Simulation summary

compound & space group & functional & average volume per atom [Å³ per atom] & observed \\
\hline
potassium copper manganese sulfide K₂CuMnS₄ & No. 70 & r2SCAN & 24.3 & - \\
C₅H₇N₃ & No. 19 & r2SCAN+rVV10 & 8.2 & volume 8.60 Å³/atom (120 K, diffraction) \\
YCmS₃ & No. 63 & r2SCAN & 23.5 & - \\
Ca₃Cl₂O₅W & No. 62 & r2SCAN & 16.7 & - \\
Sc3MgO & Cmcm & r2SCAN & 18.4 & - \\
O₄SZn & No. 63 & r2SCAN & 11.1 & O4SZn (Pnma): volume 11.55 Å³/atom (diffraction) \\
YPd₂Ga intermetallic & No. 166 & r2SCAN & 18.7 & - \\
barium strontium chloride BaSr₃Cl₈ & No. 139 & r2SCAN+rVV10 & 29.0 & - \\
Cs2PuCl5 & Pnma & r2SCAN+U & 35.8 & - \\
YSc3C2Se2 & P3m1 & r2SCAN & 17.4 & - \\
Ba8AuN2 & C2/m & r2SCAN+rVV10 & 51.4 & - \\
In₃Ga₄Sn intermetallic & No. 59 & r2SCAN & 23.0 & - \\
cesium copper vanadium selenide Cs₂CuVSe₄ & No. 70 & r2SCAN+rVV10 & 31.5 & - \\
AsPdSb & No. 198 & r2SCAN & 20.6 & - \\
thallium scandium uranium telluride Tl₃Sc₂UTe₆ & No. 12 & r2SCAN+rVV10 & 32.7 & - \\
potassium sodium iron chloride K₃NaFeCl₆ & No. 15 & r2SCAN+U+rVV10 & 25.4 & K3NaFeCl6 (R-3c): volume 26.34 Å³/atom (293 K, diffraction) \\
Pd₅Cu₂Ga intermetallic & No. 55 & r2SCAN & 13.9 & - \\
ScVO2Cl2 & Pmm2 & r2SCAN+U+rVV10 & 17.4 & - \\
silver cobalt fluoride Ag₂Co₃F₈ & No. 12 & r2SCAN+U & 14.0 & - \\
VRu2P & Cmcm & r2SCAN & 13.1 & - \\
rubidium copper scandium telluride RbCuScTe₃ & No. 63 & r2SCAN+rVV10 & 30.3 & - \\
sodium lithium aluminum fluoride NaLiAlF₅ & No. 15 & r2SCAN & 11.3 & - \\
cesium yttrium actinium sulfide Cs₃YAc₂S₆ & No. 12 & r2SCAN+rVV10 & 32.6 & - \\
Pd₃Se₂Te₂ & No. 12 & r2SCAN & 23.2 & - \\